Computed values

[SCAN] CrMn5GaGe [Amm2], +5.4% shear strain between [001] and [010] (remark: doubtful): density of states within about 0.2 eV of the Fermi level = 0.645 states/eV per atom, spin polarisation near the Fermi level = -16.89 %, largest spin moment on one atom = 2.738 μB
[r²SCAN] Cd3SSeTe [P3m1], -1.5% biaxial strain in the (0001) plane: lattice constant a = 4.310 Å, lattice constant c = 10.88 Å, density = 5.463 g/cm³, mean distance to the nearest neighbour = 2.623 Å, shortest distance from Se to its first shell of neighbours = 2.654 Å, longest distance from Se to its first shell of neighbours = 2.658 Å
[PET-OMAD-S (machine-learned potential)] HfMoN2 [P-3m1]: volume = 10.7 Å³/atom
[LDA] γ′-Fe4C [Pm-3m], spins alternating (111) planes (remark: doubtful: it includes the strain energy of another functional's geometry): energy relative to the ferromagnetic start = 98.08 meV per Fe atom
[SevenNet-0 (machine-learned potential)] Ir2Cu [I4/mcm]: lowest optical phonon at the zone centre (negative if imaginary) = -55.77 cm⁻¹
[rev-vdW-DF2] Sr2AlTaO6 [P4/mmm]: hole mass (harmonic mean over directions) = 1.262 m_e
[GGA-PBE] hcp Co [P63/mmc]: magnetic moment = 1.63 μB/atom [measured: saturation moment per atom 1.71 μB]
[GGA-PBE] CuNi6Al [P4/mmm]: density = 8.170 g/cm³, mean distance to the nearest neighbour = 2.512 Å, lattice constant a = 5.028 Å, lattice constant c = 3.559 Å, mean distance from the Cu site to its 12 nearest neighbours = 2.513 Å
[LDA] GaSe, two-dimensional crystal: lowest optical phonon at the zone centre (negative if imaginary) = 57.58 cm⁻¹
[GGA-PBEsol] CsTi2CP [P4mm]: density = 3.793 g/cm³, mean distance to the nearest neighbour = 2.373 Å, lattice constant a = 4.044 Å, lattice constant c = 7.273 Å, mean distance from the Cs site to its first shell of neighbours = 3.159 Å
[r²SCAN] CdHg3Zn2O6 [P3m1], at 12 GPa: computed band gap = 0.00 eV
[r2SCAN+rVV10] Fe2SSe [P4/nmm], -3% biaxial strain in the (001) plane (remark: doubtful): density of states within about 0.2 eV of the Fermi level = 0.689 states/eV per atom
[PBE+D3(BJ)] α-PbO [P4/nmm], -0.5% biaxial strain in the (001) plane: lattice constant a = 4.011 Å, lattice constant c = 5.011 Å, density = 9.197 g/cm³, mean distance to the nearest neighbour = 2.334 Å, shortest distance from Pb to its first shell of neighbours = 2.334 Å, longest distance from Pb to its first shell of neighbours = 2.334 Å [measured: unstrained PbO (α, P4/nmm): density 9.13 g/cm³; unstrained PbO (α-PbO litharge, tetragonal, P4/nmm): a = 3.98, c = 5.023 Å]
[GGA-PBEsol] AgCoAl [I4mm], +4.5% biaxial strain in the (001) plane, other dimensions held: mean distance to the nearest neighbour = 2.550 Å, shortest distance from Co to its first shell of neighbours = 2.430 Å, longest distance from Co to its first shell of neighbours = 2.430 Å
[optB86b-vdW] Fe3Co4Pd5 [Pmmm]: magnetic moment = 1.46 μB/atom
[r²SCAN] GeTaCSn [Pmm2]: volume = 19.5 Å³/atom
[GGA-PBE] SrScCu10 [P6/mmm], +3% uniaxial strain along [0001]: mean transverse strain = -0.863 %
[MACE-MPA-0 (machine-learned potential)] Ca2ZrTiO6 [P4/mmm]: volume = 13.2 Å³/atom
[GGA-PBE] NaAlTe2 [I4/mcm], -0.5% biaxial strain in the (001) plane: electron effective mass = 0.29 m_e
[GGA-PBEsol] Nb3Ru8Al [R3m]: lattice constant a = 5.041 Å, lattice constant c = 24.62 Å, density = 10.25 g/cm³, mean distance to the nearest neighbour = 2.641 Å
[GGA-PBEsol] Ta2NbN3 [P-6], +1% biaxial strain in the (10-10) plane: volume = 11.4 Å³/atom
[GGA-PBE] C [Fd-3m]: computed band gap = 4.16 eV [measured: band gap 5.5 eV (diamond, 298 K)]
[LDA] MgZn3S4 [R3m]: volume = 19.6 Å³/atom
[LDA] FeO [Fm-3m], -2% biaxial strain in the (001) plane: mean Fermi velocity = 3.136 10⁵ m/s, largest spin moment on one atom = 3.324 μB, energy relative to the unstrained cell = 4.478 meV/atom, mean in-plane stress, positive in tension = -3.055 GPa [measured: FeO (Fm-3m): ordered moment 4.03 μB (for Fe, for the composition Fe₀.₉₉O, at 8 K, by neutron diffraction, on a powder)]